Simulation summary

In the lab, BaS (Fm-3m) shows a volume of 32.58 Å³/atom (diffraction).
Task: estimate the DFT-PBEsol result for rock-salt BaS (Fm-3m).
Answer: volume 31.9 Å³/atom

Task: estimate the PET-MAD-S 1.6 (machine-learned potential) result for ZnGa2Po4 (Aem2).
Answer: volume 33.1 Å³/atom

Task: estimate the MACE-MPA-0 (machine-learned potential) result for Pb2SnHgS4 (P2/m).
Answer: volume 25.1 Å³/atom

Q: What does hybrid DFT (HSE06) give for CdPb4S5 (I4/mmm)?
A: The volume is 25.7 Å³/atom.

Experiment gives C8H12O4 (P-1) a volume of 8.83 Å³/atom (296 K, diffraction).
Task: estimate the vdW-DF3-opt2 result for C₈H₁₂O₄ (P-1).
Answer: volume 7.9 Å³/atom

Q: What does EAM (force field) give for Co₃Ni₅ (Pmm2)?
A: The volume is 11.0 Å³/atom.

Measurements on PbF2 (Pnma) find a volume of 16.01 Å³/atom (diffraction).
Task: estimate the DFT (r2SCAN) result for alpha-lead(II) fluoride.
Answer: volume 16.0 Å³/atom

Q: What does EAM (force field) give for Pd₂Pt₁₃ (P-1)?
A: The volume is 15.0 Å³/atom.

Task: estimate the rVV10 result for Si₄H₈N₂S₂ (C2/c).
Answer: volume 13.8 Å³/atom

Task: estimate the r2SCAN+SOC result for Ru₂CuAl₆ (C2/c).
Answer: volume 16.4 Å³/atom

Q: What does PET-OMat-S (machine-learned potential) give for Hf₄MnFe₃ (P4/mmm) (pressurized to 4 GPa)?
A: The volume is 15.1 Å³/atom.

Q: What does DFT (r2SCAN) give for CsCdH3 (Pm-3m)?
A: The volume is 15.9 Å³/atom.

Task: estimate the DFT (LDA) result for Ag₂AuGaF₆ (C2/m).
Answer: volume 12.6 Å³/atom

Q: What does MACE-MPA-0 (machine-learned potential) give for Sn₃CdS₂Se₂ (R-3m)?
A: The volume is 25.2 Å³/atom.

Q: What does MACE-MPA-0 (machine-learned potential) give for Gd₂Co₂B₃C (P1) (pressurized to 3 GPa)?
A: The volume is 12.9 Å³/atom.

Q: What does PET-MAD-S 1.6 (machine-learned potential) give for Ti₁₀Zn₈InGa (I4/mmm)?
A: The volume is 15.6 Å³/atom.